formula, symmetry, system, theory, remark, result, experiment
tetragonal Sr2Ag3ZnAl4, P-4m2, "Pb_Al (site 1 of 3), 25% Pb substitution", GGA-PBEsol, -, lattice constant a 4.505 Å; lattice constant c 11.06 Å; mean distance from the doped site to its 4 nearest neighbours 2.819 Å; change in volume per atom 6.230 %, -
tetragonal TiRh2Si, I4/mmm, -, r²SCAN, -, lattice constant a 3.933 Å; lattice constant c 7.029 Å, -
Sc10In3Sb3, P-62m, "Mn substituting for Sc (next to 3 In, 3 Sb and 2 Sc), 1 in 20", GGA-PBEsol, -, lattice constant a 8.324 Å; lattice constant c 5.919 Å; mean distance from the doped site to its 8 nearest neighbours 2.888 Å; change in volume per atom -1.645 %, -
trigonal ordered Mg0.5Zn0.5O, P3m1, "In_Zn, 1 in every 9 substituted", r²SCAN, -, lattice constant a 3.285 Å; lattice constant c 5.191 Å; mean distance from the doped site to its 4 nearest neighbours 2.106 Å; change in volume per atom 2.566 %, -
orthorhombic RuFeP2, Pmc2_1, -, GGA-PBEsol, -, lattice constant a 3.045 Å; lattice constant b 5.962 Å; lattice constant c 5.296 Å, -
trigonal PNO, P3_2, "C_N, 11.1% C substitution", HSE, -, lattice constant a 4.778 Å; lattice constant c 5.245 Å; mean distance from the doped site to its 2 nearest neighbours 1.675 Å; change in volume per atom 1.296 %, -
monoclinic YZnPO, C2/m, -, r²SCAN, -, lattice constant a 6.712 Å; lattice constant b 3.875 Å; lattice constant c 10.34 Å; density 5.090 g/cm³; mean distance to the nearest neighbour 2.306 Å; mean distance from Y to its 4 nearest neighbours 2.293 Å, -
monoclinic Ca2Fe2Ge2N, C2/m, "C_N, 1 in every 4 substituted", r²SCAN, -, lattice constant a 10.69 Å; lattice constant b 3.966 Å; lattice constant c 6.935 Å; mean distance from the doped site to its 2 nearest neighbours 1.748 Å; change in volume per atom 0.441 %, -
Ti4Pt4Ge3Si, R3m, "Ag substituting for Pt (site 4 of 4), 1 in 12", r²SCAN, -, lattice constant a 4.196 Å; lattice constant c 41.18 Å; mean distance from the doped site to its 8 nearest neighbours 2.604 Å; change in volume per atom 0.507 %, -
monoclinic MgInSiN3, Cc, -, r²SCAN, -, lattice constant a 9.888 Å; lattice constant b 5.713 Å; lattice constant c 5.122 Å, -
PdAg5Sn2, P3m1, "Li substituting for Ag (site 3 of 5), 5% Li", r²SCAN, "doubtful: differences from other cells or methods may come from unequal k-meshes, smearings or other settings", lattice constant a 3.101 Å; lattice constant c 18.30 Å; mean distance from the doped site to its 12 nearest neighbours 3.028 Å, -
monoclinic Ga2AlB2P5, Cm, -, r²SCAN, -, lattice constant a 12.00 Å; lattice constant b 3.563 Å; lattice constant c 8.821 Å, -
AlB2-type TaB2, P6/mmm, -, r²SCAN, -, lattice constant a 3.087 Å; lattice constant c 3.312 Å, "a = 3.098, c = 3.241 Å (AlB2 type)"
monoclinic RbHgSbSe3, P2_1/c, "Au_Hg, 1 in every 4 substituted", r²SCAN, -, lattice constant a 8.023 Å; lattice constant b 11.29 Å; lattice constant c 8.940 Å; mean distance from the doped site to its 4 nearest neighbours 2.887 Å; change in volume per atom 0.068 %, -
VTeSe4, -, 2D sheet, GGA-PBEsol, -, lattice constant a 5.828 Å; lattice constant b 16.84 Å; height between the outermost atoms 3.922 Å, -
cubic PbZn3S4, P-43m, "In_Pb, 1 in every 4 substituted", r²SCAN, -, lattice constant a 5.671 Å; mean distance from the doped site to its 4 nearest neighbours 2.508 Å; change in volume per atom -1.151 %, -
YAgSeTe, C2/m, -, r²SCAN, -, lattice constant a 7.968 Å; lattice constant b 4.606 Å; lattice constant c 12.20 Å; density 6.132 g/cm³; mean distance to the nearest neighbour 2.814 Å; mean distance from Se to its 7 nearest neighbours 3.087 Å, -
monoclinic InGa6P3Sb4, Cm, -, r²SCAN, -, lattice constant a 7.228 Å; lattice constant b 4.173 Å; lattice constant c 24.14 Å, -
tetragonal MoPt2Ag, P4/mmm, -, r²SCAN, -, lattice constant a 2.798 Å; lattice constant c 8.006 Å; density 15.73 g/cm³; mean distance to the nearest neighbour 2.739 Å; shortest distance between two atoms 2.719 Å, -
UNi4Zn, F-43m, "Lu substituting for U, 1 in 4", r²SCAN, -, lattice constant a 6.785 Å; mean distance from the doped site to its 16 nearest neighbours 2.853 Å; change in volume per atom -0.290 %, -
ScIn6GaN8, C2/m, -, r²SCAN, -, lattice constant a 21.27 Å; lattice constant b 3.242 Å; lattice constant c 5.628 Å, -
monoclinic Ca2LaYGa4Si4, C2/m, -, r²SCAN, -, lattice constant a 19.18 Å; lattice constant b 4.088 Å; lattice constant c 7.079 Å; density 4.498 g/cm³; mean distance to the nearest neighbour 2.619 Å; β of the conventional cell 111.6 °, -
hexagonal NaO (disodium peroxide), P6_3/mmc, -, r²SCAN, -, lattice constant a 3.680 Å; lattice constant c 8.320 Å, -
orthorhombic europic fluoride, -, -, GGA-PBEsol, -, lattice constant a 6.591 Å; lattice constant b 6.993 Å; lattice constant c 4.356 Å; density 6.913 g/cm³; mean distance to the nearest neighbour 2.336 Å; shortest distance between two atoms 2.333 Å, "a = 6.616, b = 7.013, c = 4.392 Å (diffraction, on the paper's own axes), density 6.78 g/cm³ (orthorhombic)"
Ta5Al3, Fmmm, -, r²SCAN, -, lattice constant a 9.593 Å; lattice constant b 9.593 Å; lattice constant c 11.79 Å, -
orthorhombic ordered Hf0.5Zr0.375Ti0.125, Pmn2_1, "Nb_Zr (site 1 of 2), 1 in every 12 substituted", r²SCAN, -, lattice constant a 10.05 Å; lattice constant b 6.363 Å; lattice constant c 5.506 Å; mean distance from the doped site to its 12 nearest neighbours 3.124 Å; change in volume per atom -0.782 %, -
monoclinic Si5C, P2/m, -, r²SCAN, -, lattice constant a 6.271 Å; lattice constant b 3.572 Å; lattice constant c 8.841 Å, -
tetragonal La2PdAu3Ge4, P-4m2, "Al_Ge (site 2 of 3), 1 in every 16 substituted", r²SCAN, -, lattice constant a 4.440 Å; lattice constant c 10.47 Å; mean distance from the doped site to its 4 nearest neighbours 2.560 Å; change in volume per atom -0.240 %, -
hexagonal Ta2Nb3CN4, P-6m2, "O_N (next to 3 Nb and 3 Ta), 1 in every 16 substituted", r²SCAN, -, lattice constant a 2.965 Å; lattice constant c 14.39 Å; mean distance from the doped site to its 6 nearest neighbours 2.269 Å; change in volume per atom 0.105 %, -
Heusler FeCo2Ga, -, "Ni_Co, 1 in every 16 substituted", r²SCAN, -, lattice constant a 5.678 Å; mean distance from the doped site to its 8 nearest neighbours 2.477 Å; change in volume per atom 0.326 %, -
orthorhombic SrPb3S4, Cmmm, "P_S (next to 5 Pb and 1 Sr), 1 in every 16 substituted", r²SCAN, -, lattice constant a 8.443 Å; lattice constant b 12.01 Å; lattice constant c 4.226 Å; mean distance from the doped site to its 6 nearest neighbours 2.924 Å; change in volume per atom -0.646 %, -
tetragonal YAu2Si2, I4/mmm, "In_Si, 1 in every 10 substituted", r²SCAN, -, lattice constant a 4.291 Å; lattice constant c 10.24 Å; mean distance from the doped site to its 5 nearest neighbours 2.693 Å; change in volume per atom 2.478 %, -